According to HSE06, the C1 Ge2 Si2 Sn1(11-20) surface (P3m1, no. 156) (thickness t = 3.8 Å) has a calculated min. direct gap of 1.371 eV. At the PBEsol+D3 level, Bi2O2Se (I4/mmm) shows a calculated min. direct gap of 1.425 eV. According to PBE, a thin (110)-oriented layer of F6 K2 Si1 (film thickness ~12 Å) has a calculated min. direct gap of 6.697 eV. At the LDA level, Mg1 P2 S6 Sn1 (C2, no. 5) shows a calculated min. direct gap of 2.058 eV. According to r2SCAN+D3(BJ), a sheet of SnPtS2Se2 (P2/m) (3 layers) has a calculated min. direct gap of 1.395 eV. According to PBE, a thin (100)-oriented layer of ordered Ga0.5Al0.5N (t_film ≈ 10 Å, surface ∥ parent {11-20}_hex, Sc replacing the outermost Al) has a calculated min. direct gap of 2.149 eV. According to PBE0, a two-dimensional (2D) nanosheet of Bi1 Sb1 Sn1 Te4 (R3m, no. 160) (thickness of 2 layers) has a calculated min. direct gap of 1.253 eV. At the LDA level, a two-dimensional (2D) nanosheet of orthorhombic SnS (Pnma, no. 62) (thickness of 2 layers) shows a calculated min. direct gap of 1.371 eV. In experiments on bulk SnS (orthorhombic, Pnma), the smallest direct gap is 1.3 eV. According to HSE06@PBE, the ordered Cd0.25Zn0.75O(11-20) surface (P3m1, no. 156) (thickness t = 6.6 Å) has a calculated min. direct gap of 2.655 eV. When Cd0.25Zn0.75O (alloy, P63mc) is measured, the band gap is 2.46 eV (film, near-band-edge luminescence). According to PBE0@PBE, the ordered AlSe0.5S0.5(100) surface (Pmn21, no. 31) (thickness t = 7.5 Å) has a calculated min. direct gap of 3.132 eV. According to HSE06@PBE, a sheet of SnSSe (C2/m) (1 layer) has a calculated min. direct gap of 1.782 eV. According to LDA, InSe (R3m) (remark: doubtful: the gap is so narrow that the bands may be crossed or inverted) has a calculated min. direct gap of 0.127 eV. As measured, InSe (R3m) has a smallest direct gap of 1.35 eV (rhombohedral). According to revPBE, rock-salt PbSe (Fm-3m) has a calculated min. direct gap of 0.354 eV. As measured, PbSe (Fm-3m) has a smallest direct gap of 0.29 eV (rocksalt, 300 K). According to AM05, the (10-10) surface of wurtzite SiGe (P63mc) (10.1 Å film, hydrogen-capped) has a calculated min. direct gap of 0.900 eV. According to PBE, the vacancy-ordered double perovskite Cs2TeCl6(111) surface (Fm-3m, no. 225) (thickness t = 18.1 Å) has a calculated min. direct gap of 2.759 eV. According to PBEsol, the B2 P1 Sb1(11-20) surface (P3m1, no. 156) (thickness t = 3.5 Å) has a calculated min. direct gap of 0.808 eV.